DFT results

Crystal & Symmetry & Case & Method & Result & lab value \\
\hline
cubic KNaO & F-43m & pressure: 5 GPa & GW (G₀W₀@PBE) & calculated direct gap Eg,dir 3.964 eV & - \\
SrBrI & - & nanosheet & GGA-PBE & calculated direct gap Eg,dir 4.563 eV & - \\
berlinite AlPO4 & - & (0001)-plane biaxial strain: +2% & HSE06@PBE & calculated direct gap Eg,dir 7.384 eV & - \\
orthorhombic CaCeCuO4 & Aem2 & - & DFT-LDA & length of lattice vector a 5.463 angstrom; b-axis length 5.090 angstrom; c-axis lattice parameter 12.01 angstrom; mass density 6.121 g/cm³; average nearest-neighbor distance 2.031 angstrom; shortest bond length from Ca to its first coordination sphere 2.206 angstrom & - \\
orthorhombic Cd3Cu4O7 & Imm2 & - & GGA-PBEsol & net magnetization 0.02 μB/atom & - \\
hexagonal InTe & P-6m2 & - & GW (G₀W₀@PBE) & calculated band gap 0.70 eV & InTe (tetragonal TlSe-type, I4/mcm): band gap = 0.4 eV (77 K, scanning tunnelling spectroscopy) \\
Cd3HgS4 & P3m1 & -2% uniaxial strain along [11-20] & GGA-PBEsol & electron band mass 0.07 m0 & - \\
rhombohedral GeTe & - & pressure: 3 GPa & r²SCAN & lowest Γ-point phonon frequency excluding acoustic modes (imaginary reported as negative) 91.83 1/cm & - \\
Cd5S3Se2 & R3m & - & GGA-PBEsol & calculated direct gap Eg,dir 0.647 eV & - \\
cubic PtAu7 & Fm-3m & - & PET-OMat-S (machine-learned potential) & bulk modulus B 150 GPa & - \\
C15 NbCr2 & - & (111)-plane biaxial strain: +1% & PET-OMat-S (machine-learned potential) & cell volume per atom 14.1 Å³/atom & unstrained NbCr2 (Fd-3m): volume = 14.13 Å³/atom (diffraction) \\
tetragonal SnZnO2 & P4mm & - & HSE06@PBE & calculated direct gap Eg,dir 2.499 eV & - \\